Calculated properties

TiIr (#123) | PBEsol | calculated bandgap energy: 0.00 eV; vs measured: TiIr (phase not stated): band gap 0 eV (a metal, no gap)
Rb2ZnTe2 (Pmmn) | HSE06 | calculated bandgap energy: 1.62 eV
CaInBrCl₂ (#63) | HSE06 | calculated bandgap energy: 3.98 eV
LiMoTc₂ (#225) | r2SCAN | calculated bandgap energy: 0.00 eV
CdUO4 (Cmmm) | r2SCAN+D4 | calculated bandgap energy: 2.20 eV
KLiSiAs2 (I-4m2) | r2SCAN | calculated bandgap energy: 0.63 eV
SrHfO₃ (#62) | GW (G0W0 from r2SCAN) | calculated bandgap energy: 6.52 eV; vs measured: SrHfO3 (Pnma): band gap 6.1 eV (film, spectroscopic ellipsometry)
KFeS2 (C2/c) | HSE06 | calculated bandgap energy: 2.47 eV; vs measured: band gap 0.35 eV
RbLiO (#194) | HSE06 | calculated bandgap energy: 3.83 eV
Zn₄SbBr₅ (#25) | HSE06 | calculated bandgap energy: 1.21 eV
K₂In₂Al₃F₁₃ (#12) | HSE06 | calculated bandgap energy: 2.26 eV
Lu₂ZnS₄ (#62) | r2SCAN | calculated bandgap energy: 2.70 eV; vs measured: band gap 3.7 eV (olivine type)
NaOH (#57) | HSE06 | calculated bandgap energy: 5.29 eV
HfSe₃ (#11) | r2SCAN+rVV10 | calculated bandgap energy: 0.52 eV; vs measured: optical gap 1.02 eV (ZrSe3 type, diffuse reflectance spectroscopy)
YNiN (#131) | r2SCAN | calculated bandgap energy: 0.00 eV
K₂PdI₄ (#123) | HSE06 with spin-orbit coupling | calculated bandgap energy: 1.54 eV